trigonal TiCuAgF8 (space group #156), at 4 GPa by r2SCAN -> unit cell dimension a 6.276 Å, cell length c 3.991 Å, D_calc 4.528 g cm⁻³, avg. NN distance rNN 1.909 Å, shortest F nearest-neighbour distance 1.851 Å, longest F bond length in the first coordination shell 1.999 Å
monoclinic GaInAl2N4 (space group #12), -1.5% uniaxial strain along [001] by HSE06 -> unit cell dimension a 10.02 Å, unit cell dimension b 3.007 Å, cell length c 5.144 Å, D_calc 6.415 g cm⁻³, avg. NN distance rNN 2.041 Å, shortest Al nearest-neighbour distance 1.987 Å
MnP-type zirconium monotelluride by r2SCAN -> unit cell dimension a 7.437 Å, unit cell dimension b 3.811 Å, cell length c 6.996 Å, D_calc 7.331 g cm⁻³, avg. NN distance rNN 2.885 Å, shortest Zr nearest-neighbour distance 2.885 Å [experiment: a = 7.391, b = 3.772, c = 6.943 Å (293 K, diffraction, on the paper's own axes)]
tetragonal HfTiIr4Zn2 (space group #119), +1.6% biaxial strain in the (001) plane by r2SCAN -> unit cell dimension a 6.272 Å, cell length c 12.21 Å, D_calc 15.57 g cm⁻³, avg. NN distance rNN 2.666 Å, shortest Zn nearest-neighbour distance 2.662 Å, longest Zn bond length in the first coordination shell 3.136 Å
Ti2Pd3NiGe3 (space group Amm2), -2.25% biaxial strain in the (001) plane by r2SCAN -> unit cell dimension a 3.623 Å, unit cell dimension b 11.04 Å, cell length c 6.666 Å, D_calc 8.618 g cm⁻³, avg. NN distance rNN 2.519 Å, shortest Ni nearest-neighbour distance 2.490 Å
monoclinic C14H8S6 (space group #14), at 4 GPa by r2SCAN+D3(BJ) -> unit cell dimension a 7.174 Å, unit cell dimension b 5.641 Å, cell length c 30.32 Å, D_calc 2.022 g cm⁻³, avg. NN distance rNN 1.275 Å, shortest C nearest-neighbour distance 1.072 Å [experiment: C14H8S6 (P21/c): a = 7.829 Å (single crystal, 298.1 K, single-crystal X-ray diffraction, on the paper's own axes)]
orthorhombic BeSiN2 (space group Pna21) by PBEsol -> unit cell dimension a 4.976 Å, unit cell dimension b 5.744 Å, cell length c 4.676 Å, D_calc 3.236 g cm⁻³, avg. NN distance rNN 1.746 Å, shortest N nearest-neighbour distance 1.741 Å [experiment: a = 4.977, b = 5.747, c = 4.674 Å (diffraction, on the paper's own axes), density 3.24 g/cm³ (298 K, X-ray)]
monoclinic cesium bismuth telluride (CsBi4Te6) (space group #12), +1% biaxial strain in the (100) plane by HSE06 -> unit cell dimension a 52.15 Å, unit cell dimension b 4.452 Å, cell length c 14.83 Å, D_calc 6.822 g cm⁻³, avg. NN distance rNN 3.112 Å, shortest Bi nearest-neighbour distance 2.961 Å [experiment: CsBi4Te6 (C2/m): a = 51.92, b = 4.402, c = 14.512 Å (single crystal, 293 K, single-crystal X-ray diffraction, on the paper's own axes); unstrained CsBi4Te6 (C2/m): density 7.088 g/cm³ (single crystal, 293 K, X-ray density, single-crystal X-ray diffraction)]
monoclinic Ag4Pb (space group #12) by r2SCAN -> unit cell dimension a 10.56 Å, unit cell dimension b 3.435 Å, cell length c 7.508 Å, interaxial angle β in the conventional cell 133.9 deg
tetragonal RuSn2 (space group #140) by r2SCAN -> unit cell dimension a 6.388 Å, cell length c 5.771 Å, D_calc 9.548 g cm⁻³, avg. NN distance rNN 2.792 Å, shortest Ru nearest-neighbour distance 2.792 Å, longest Ru bond length in the first coordination shell 2.885 Å [experiment: a = 6.389, c = 5.693 Å (diffraction)]
HfZrMoTiO8 (space group P222), +0.8% uniaxial strain along [010] by HSE06 -> unit cell dimension a 4.914 Å, unit cell dimension b 5.099 Å, cell length c 5.054 Å, D_calc 7.101 g cm⁻³, avg. NN distance rNN 1.954 Å, shortest O nearest-neighbour distance 1.865 Å
monoclinic YSc6InN8 (space group #12) by r2SCAN -> unit cell dimension a 10.26 Å, unit cell dimension b 4.597 Å, cell length c 9.135 Å, D_calc 5.042 g cm⁻³, avg. NN distance rNN 2.248 Å, interaxial angle β in the conventional cell 116.5 deg
monoclinic HfNi3Si4 (space group #6), -4.5% biaxial strain in the (010) plane by r2SCAN -> unit cell dimension a 4.739 Å, unit cell dimension b 3.673 Å, cell length c 6.200 Å, D_calc 7.430 g cm⁻³, avg. NN distance rNN 2.299 Å, shortest Ni nearest-neighbour distance 2.228 Å
rhombohedral Sc2Ru3Co (space group #166) by PBEsol -> unit cell dimension a 5.066 Å, cell length c 12.24 Å, D_calc 8.274 g cm⁻³, avg. NN distance rNN 2.655 Å, shortest Sc nearest-neighbour distance 2.942 Å, longest Sc bond length in the first coordination shell 3.099 Å
rhombohedral LuCuO2 (space group #166), -0.8% uniaxial strain along [1-100] by HSE06 -> unit cell dimension a 3.432 Å, cell length c 17.22 Å, D_calc 7.634 g cm⁻³, avg. NN distance rNN 1.931 Å, shortest Cu nearest-neighbour distance 1.829 Å, longest Cu bond length in the first coordination shell 1.829 Å
orthorhombic HfZrO2Se2 (space group #25) by PBEsol -> unit cell dimension a 3.930 Å, unit cell dimension b 3.943 Å, cell length c 7.564 Å, D_calc 6.512 g cm⁻³, avg. NN distance rNN 2.219 Å, shortest Hf nearest-neighbour distance 1.972 Å
BaAu2Al2 (space group P4/nmm), at 0.5 GPa by r2SCAN -> unit cell dimension a 4.609 Å, cell length c 10.60 Å, D_calc 8.632 g cm⁻³, avg. NN distance rNN 2.817 Å, shortest Au nearest-neighbour distance 2.632 Å, longest Au bond length in the first coordination shell 2.705 Å
trigonal ZrTaCSn (space group #156) by r2SCAN -> unit cell dimension a 3.303 Å, cell length c 28.42 Å, D_calc 9.967 g cm⁻³, avg. NN distance rNN 2.435 Å
Ti3Co3GeSi2 (space group P-6), +1.5% uniaxial strain along [0001] by r2SCAN -> unit cell dimension a 6.008 Å, cell length c 3.751 Å, D_calc 6.360 g cm⁻³, avg. NN distance rNN 2.405 Å, shortest Si nearest-neighbour distance 2.304 Å, longest Si bond length in the first coordination shell 2.611 Å
monoclinic BaAg2GeSSe3 (space group #8), -2.25% uniaxial strain along [100] by HSE06 -> unit cell dimension a 8.240 Å, unit cell dimension b 10.10 Å, cell length c 6.458 Å, D_calc 5.536 g cm⁻³, avg. NN distance rNN 2.512 Å, shortest Ge nearest-neighbour distance 2.213 Å
trigonal IrGe4 (space group #152) by r2SCAN -> unit cell dimension a 6.233 Å, cell length c 7.804 Å, D_calc 9.159 g cm⁻³, avg. NN distance rNN 2.552 Å [experiment: a = 6.215, c = 7.784 Å (hexagonal)]
Sc3AsSeS (space group Imm2) by r2SCAN -> unit cell dimension a 3.806 Å, unit cell dimension b 5.381 Å, cell length c 11.45 Å, D_calc 4.545 g cm⁻³, avg. NN distance rNN 2.645 Å, shortest Sc nearest-neighbour distance 2.611 Å
rhombohedral HfTiSnS6 (space group #148), +0.75% uniaxial strain along [11-20] by HSE06+D3 -> unit cell dimension a 6.177 Å, cell length c 36.12 Å, D_calc 4.464 g cm⁻³, avg. NN distance rNN 2.489 Å, shortest S nearest-neighbour distance 2.432 Å, longest S bond length in the first coordination shell 2.566 Å
triclinic C2H4FNO (space group #2) by r2SCAN+D3(BJ) (remark: doubtful) -> unit cell dimension a 4.963 Å, cell length c 6.468 Å [experiment: a = 5.103, b = 5.343, c = 6.901 Å (X-ray diffraction, on the paper's own axes)]
orthorhombic lutetium nickelate (LuNiO3) (space group #62) by r2SCAN -> unit cell dimension a 5.490 Å, unit cell dimension b 7.298 Å, cell length c 5.085 Å, D_calc 9.182 g cm⁻³, avg. NN distance rNN 1.978 Å, shortest Ni nearest-neighbour distance 1.919 Å
tetragonal NpAsTe (space group #129) by PBEsol -> unit cell dimension a 4.055 Å, cell length c 8.694 Å, D_calc 10.21 g cm⁻³, avg. NN distance rNN 2.965 Å, shortest As nearest-neighbour distance 2.867 Å, longest As bond length in the first coordination shell 2.977 Å [experiment: a = 4.23, c = 8.982 Å (ZrSiS type)]
tetragonal ScFeGe (space group #139), no spin by PBEsol -> unit cell dimension a 3.887 Å, cell length c 12.48 Å, D_calc 6.109 g cm⁻³, avg. NN distance rNN 2.511 Å
hcp Cd (space group P63/mmc), at 4.5 GPa by r2SCAN (remark: doubtful: the k-mesh, or the interpolation on it, may be too coarse) -> unit cell dimension a 2.982 Å, cell length c 5.232 Å, D_calc 9.268 g cm⁻³, avg. NN distance rNN 2.982 Å, shortest Cd nearest-neighbour distance 2.982 Å, longest Cd bond length in the first coordination shell 3.132 Å [experiment: Cd (P63/mmc) at ambient pressure: a = 2.98 Å; Cd (hcp, P63/mmc) at ambient pressure: density 8650 kg/m³ (293 K)]
Sr2Au6In (space group Fm-3m), at 2 GPa by r2SCAN -> unit cell dimension a 9.433 Å, D_calc 11.65 g cm⁻³, avg. NN distance rNN 2.837 Å, shortest Au nearest-neighbour distance 2.691 Å, longest Au bond length in the first coordination shell 2.865 Å, volume change -2.575 %
monoclinic C6H14O5 (space group #5), at 3 GPa by HSE06+D3 -> unit cell dimension a 10.32 Å, unit cell dimension b 7.081 Å, cell length c 4.796 Å, D_calc 1.641 g cm⁻³, avg. NN distance rNN 1.048 Å
rhombohedral Ru2RhNi2Ga5 (space group #166) by r2SCAN -> unit cell dimension a 4.178 Å, cell length c 25.72 Å, D_calc 9.882 g cm⁻³, avg. NN distance rNN 2.517 Å, shortest Ga nearest-neighbour distance 2.483 Å, longest Ga bond length in the first coordination shell 2.992 Å
trigonal Hf3SSe2Te3 (space group #156) by r2SCAN+rVV10 -> unit cell dimension a 3.831 Å, cell length c 19.42 Å, D_calc 7.456 g cm⁻³, avg. NN distance rNN 2.734 Å